First-principles data

ThB2O5 (C2/c) was studied in r2SCAN, where its total magnetic moment per atom equals 0.0 μ_B/atom. chalcopyrite SnMgAs2 was studied in vdW-DF3-opt2, where its ΔHf equals -0.3 eV per atom. A P substitutional on S in Ag6SiO8S (I41/amd, no. 141) was studied in the study of a defect (r2SCAN, against HSE06's band edges), where its formation energy of the defect with the Fermi level at mid-gap, under growth conditions that favour it equals 0.40 eV and its defect formation energy at mid-gap on the lowest-energy site under the most favorable growth conditions equals 0.40 eV. Within r2SCAN, the (011) facet of MgNaBO3 (C2/c, no. 15) is found to have a surface energy per unit area of 0.9 J/m². Zr3Sb (Cmcm, no. 63) was studied in r2SCAN+rVV10, where its ΔHf equals -0.5 eV per atom. Au8Pd4Ca (I4/mmm, no. 139) was studied in r2SCAN, where its ΔHf equals -0.3 eV per atom. TbLiCs2Cl6 (Fm-3m, no. 225) was studied in a search for hops corrected in HSE06 (with a learned potential, which alone relaxed some or all structures), where its activation energy for chlorine migration by the vacancy mechanism along the most favourable path, calculated with HSE06 equals 0.752 eV. Mn3BeSr8Ge8O4S24 (I-4, no. 82) was studied in r2SCAN (remark: the magnetic order is undecided), where its total magnetic moment per atom equals 0.1 μ_B/atom. Within r2SCAN+rVV10, the (110) facet of Sc5Te4 (I4/m, no. 87) is found to have a surface energy per unit area of 0.5 J/m². Within r2SCAN+rVV10, Hg2CdO6Se (P-1, no. 2) is found to have an atomic volume of 15 A^3/atom. Experimentally, it has a volume of 15.30 Å³/atom (diffraction). Within r2SCAN+rVV10, the (001) facet of GaRhSc2 (P4/mmm, no. 123) is found to have a surface energy per unit area of 1.7 J/m². Within r2SCAN, Ir2Cd2O7 (Fd-3m, no. 227) is found to have a ΔHf of -1.1 eV per atom. Within r2SCAN, a neutral Sr monovacancy in B1 strontium telluride (Sr-rich regime) is found to have a defect formation enthalpy ΔHf of 6.5 eV. W2BaTeO9 (P21, no. 4) was studied in r2SCAN, where its electron polaron level depth (E_CBM − ε_pol) equals 1.51 eV and its self-trapping energy EST for electrons equals 0.67 eV. GaNi15Mn4 (P4/mmm, no. 123) (double counting: fixed, kelvin: 600) was studied in r2SCAN+DMFT at 600 K with a fixed double counting, paramagnetic, where its paramagnetic DMFT band gap equals 0.0 eV, its max. long-lived local moment mz (DMFT, PM phase) equals 3.33 Bohr magnetons and its largest unscreened (instantaneous) local moment along one axis within DMFT equals 3.54 Bohr magnetons. The (01-13) facet of Co4Fe3Ge2 (P-3m1, no. 164) was studied in r2SCAN, where its E_ads of H2O (r2SCAN) equals -0.49 eV, its E_ads of NH3 (r2SCAN) equals -0.90 eV and its E_ads(H2O) − E_ads(NH3) (r2SCAN) equals 0.414 eV.